Computed values

PBE+D3(BJ) run on hexagonal indium monosulfide [P-6m2, #187] finished: formation energy per atom = -0.60 eV atom⁻¹; vs lab value: InS (Pnnm): formation enthalpy -0.6939 eV/atom (298 K)
DFT-PBE run on trigonal F6 Ge1 K1 Rb1 [P3m1, #156] finished: average volume per atom = 16.4 Å3/atom
DFT-PBEsol run on hexagonal lanthanum bromide, +1.2% biaxial strain in the (0001) plane finished: average volume per atom = 30.6 Å3/atom; vs lab value: unstrained LaBr3 (P63/m): volume 30.98 Å³/atom (diffraction)
DFT-PBE run on wurtzite aluminum nitride, -0.5% biaxial strain in the (0001) plane finished: average volume per atom = 10.6 Å3/atom; vs lab value: unstrained AlN (P63mc): volume 10.43 Å³/atom (diffraction)
DFT-r2SCAN run on tetragonal Au2 La1 Mn1 [P4/mmm, #123] (remark: doubtful: it includes the strain energy of another functional's geometry) finished: formation energy per atom = -0.55 eV atom⁻¹
PBE+U run on tetragonal La2 O10 Tl2 V3 [I4/mmm, #139] finished: net magnetic moment μ = 0.18 μB/atom
DFT-PBEsol run on cubic Co1 Si1 V1 [F-43m, #216] finished: formation energy per atom = -0.61 eV atom⁻¹
DFT (LDA) run on tetragonal Ga1 Hg2 Ni3 [P4/mmm, #123], +1.5% uniaxial strain along [110] finished: density of states within about 0.2 eV of the Fermi energy = 0.576 states/eV per atom
DFT (LDA) run on tetragonal antimony [P4/mmm, #123] finished: average volume per atom = 28.4 Å3/atom; vs lab value: Sb (R-3m): volume 29.99 Å³/atom (78 K, diffraction)
DFT-PBEsol run on rhombohedral ordered Ge0.125Si0.875 [R3m, #160], on the lattice of SnSi7 finished: avg. NN distance r_NN = 2.405 Å, average of the 4 shortest interatomic distances from the Ge site = 2.431 Å
DFT-PBEsol run on K2PtCl6-type rubidium hexachlorotitanate finished: lowest zone-center optical phonon frequency (negative if imaginary) = 42.89 1/cm, average ε_∞ = 3.439, directionally averaged long-wavelength refractive index = 1.855, birefringence (n_e − n_o) = 0.000
PET-OMat-S (machine-learned potential) run on cubic palladium silicide [Fm-3m, #225], +1.5% biaxial strain in the (001) plane (remark: without LO-TO splitting) finished: top zone-centre optical mode = 300 1/cm
rigid-ion Morse (force field) run on monoclinic ordered Mg0.6Zn0.4O [C2/m, #12], +0.8% biaxial strain in the (001) plane finished: strain energy per atom = 1.273 meV atom⁻¹, avg. in-plane stress (+ = tension) = 2.668 GPa
PET-OMAD-S (machine-learned potential) run on rhombohedral ordered Zn0.5Hg0.5S0.5Te0.5 [R3m, #160] finished: bulk elastic modulus = 53 GPa
PBE0 run on rock-salt yttrium nitride [Fm-3m, #225], +1.6% biaxial strain in the (001) plane finished: calculated lowest direct bandgap = 2.322 eV; vs lab value: unstrained YN (Fm-3m): smallest direct gap 1.45 eV (powder, optical absorption edge)
PET-OMat-S (machine-learned potential) run on Ta2Nb3MoC6 [P3m1], -3% biaxial strain in the (11-20) plane finished: average volume per atom = 10.8 Å3/atom
TPSS run on orthorhombic Al1 Ga1 N1 Sb1 [Pmm2, #25] (remark: doubtful: it includes the strain energy of another functional's geometry) finished: formation energy per atom = -0.15 eV atom⁻¹
DFT-r2SCAN run on WNbS3Se, sheet, +0.75% uniaxial strain in its plane, at right angles to a shortest lattice vector finished: density of states within about 0.2 eV of the Fermi energy = 0.469 states/eV per atom
DFT-PBE run on Al2NP [R3m] finished: a-axis length = 3.480 Å, c = 17.49 Å, density = 2.688 g/cm3, avg. NN distance r_NN = 2.040 Å
r2SCAN+rVV10 run on rhombohedral Ni3Se2 [R32] finished: density of states within about 0.2 eV of the Fermi energy = 0.412 states/eV per atom
HSE06@PBE run on orthorhombic ordered CsGeBr1.5I1.5 [Pmmm, #47], at 0.5 GPa finished: calculated lowest direct bandgap = 1.022 eV
PET-OMAD-S (machine-learned potential) run on MoS2, sheet finished: lowest zone-center optical phonon frequency (negative if imaginary) = 266.1 1/cm
DFT-PBEsol run on cubic H6 Hf3 O4 Sn1 [Fm-3m, #225], at 12 GPa finished: calculated band gap E_g = 0.75 eV
rev-vdW-DF2 run on rhombohedral ordered Sn0.2Ge0.8S0.2Te0.8 [R3m, #160], +0.5% uniaxial strain along [11-20] (remark: doubtful) finished: directional harmonic mean hole mass ⟨1/m_h*⟩⁻¹ = 0.190 m_0
DFT-PBEsol run on monoclinic ordered In0.375Al0.625As [Cm, #8] finished: density = 4.539 g/cm3, avg. NN distance r_NN = 2.483 Å, a-axis length = 26.98 Å, lattice constant b = 4.120 Å, c = 7.127 Å, ∠(a, c) of the conventional cell = 95.02 deg
LAK run on cubic Hf1 O6 Pb1 Sn1 Ti1 [F-43m, #216] finished: calculated band gap E_g = 2.67 eV
HSEsol run on NaPbI3 [Pm-3m] finished: calculated band gap E_g = 1.88 eV
MS2 run on SiO2 [P6422], +4.5% biaxial strain in the (0001) plane, other dimensions held finished: calculated band gap E_g = 5.39 eV; vs lab value: unstrained SiO2 (phase not stated): band gap 9.0 eV (indirect)
DFT-PBE run on tetragonal ordered Rb0.5K0.5Cl [P4/mmm, #123] finished: static relative permittivity = 9.5
DFT-PBE run on SnGeN2 [Ima2], +3% biaxial strain in the (010) plane, other dimensions held finished: avg. NN distance r_NN = 2.004 Å, minimum first-shell distance around N = 1.869 Å, longest center-to-vertex distance in the N coordination polyhedron = 1.962 Å
PET-OMAD-S (machine-learned potential) run on Pt2Mo-type VNi2, +4.5% uniaxial strain along [100] finished: strain energy per atom = 10.71 meV atom⁻¹, applied uniaxial stress (σ > 0 for tension) = 5.694 GPa
PET-OMat-S (machine-learned potential) run on tetragonal Ni1 Ru1 Ti2 [P4/mmm, #123] finished: lowest zone-center optical phonon frequency (negative if imaginary) = 140.7 1/cm